Computed values

Formula & Symmetry & Case & Method & Remark & Result & measured \\
\hline
Ge$_{2}$As$_{2}$Te$_{5}$ & P$\bar{3}$m1 & under uniaxial strain of +1.5% in the [11$\bar{2}$0] direction, other dimensions fixed & rev-vdW-DF2 & - & strain energy 1.768 meV per atom; uniaxial tensile stress (negative in compression) 1.380 GPa & - \\
KLiMn$_{3}$O$_{7}$ (potassium lithium manganese oxide) & Fmmm & - & PBE+U & - & unit cell dimension a 5.723 Å; cell length b 11.39 Å; unit-cell edge length c 16.09 Å & - \\
γ′-TiCo$_{3}$ & - & - & GGA-PBEsol & doubtful & electron spin polarization in an energy window around E$_{F}$ -42.31 % & - \\
WS2 & P63/mmc & - & LDA & - & volume 17.0 Å3/atom & volume = 17.68 Å³/atom (diffraction) \\